DFT results

Crystal & Symmetry & Case & Method & Remark & top zone-centre optical mode [1/cm] & observed \\
\hline
tetragonal Mn$_{5}$Al & No. 123 & - & PBEsol & without LO-TO splitting & 369 & - \\
rhombohedral BN & - & - & r2SCAN+rVV10 & without LO-TO splitting & 1364 & highest zone-centre phonon 1366 cm⁻¹ (rhombohedral, ABC stacking, powder, Raman spectroscopy) \\
tetragonal IrPt$_{4}$ & No. 87 & +1% uniaxial strain parallel to [110] & HSE06 & without LO-TO splitting & 180 & - \\
cubic V$_{2}$MoRu & No. 225 & - & r²SCAN & without LO-TO splitting & 259 & - \\
Ba2NbS2Se2 & I4/mmm & - & HSE06 & without LO-TO splitting & 358 & - \\
monoclinic ordered Ti$_{2}$Mo$_{0.5}$W$_{0.5}$C$_{2}$ & No. 6 & - & PET-MAD-S 1.6 (machine-learned potential) & without LO-TO splitting & 664 & - \\
Ba2Ta2O7 & Imma & - & HSE06 & without LO-TO splitting & 859 & - \\
trigonal CaLa$_{2}$Te$_{3}$ & No. 164 & shear strain of +3.6% between the [0001] and [1-100] directions & PET-OMat-S (machine-learned potential) & without LO-TO splitting & 180 & - \\
monoclinic MgPbCdZnTe$_{4}$ & No. 10 & - & PBEsol & without LO-TO splitting & 210 & - \\
YTi2Mn3 & P4/mmm & on the lattice of YTi2Ru3 & PET-OMat-S (machine-learned potential) & without LO-TO splitting & 223 & - \\
orthorhombic SnSi$_{4}$C & No. 44 & - & PBEsol & without LO-TO splitting & 546 & - \\
monoclinic InGaSe$_{2}$Te & No. 8 & ε$_{biax}$ = -2.25% in the (001) plane, all other strains zero & rVV10 & without LO-TO splitting & 276 & - \\